Simulation summary

Hf1 Pt1 Si1 (space group F-43m), uniaxial [001] strain of +1%
functional: LAK
mean atomic volume: 19.0 Å³ per atom
experiment: unstrained Hf1 Pt1 Si1 (Pnma): volume = 15.91 Å³/atom (diffraction)

alpha-cobalt (space group P63/mmc)
functional: EAM (force field)
mean atomic volume: 11.1 Å³ per atom
experiment: volume = 11.07 Å³/atom (diffraction)

Sn2Ge3Se3Te2 (space group R3m), -1.2% uniaxial strain along [010]
functional: PBEsol
mean atomic volume: 25.3 Å³ per atom

Ge1 Zn2 (space group Fd-3m)
functional: PBEsol
mean atomic volume: 16.1 Å³ per atom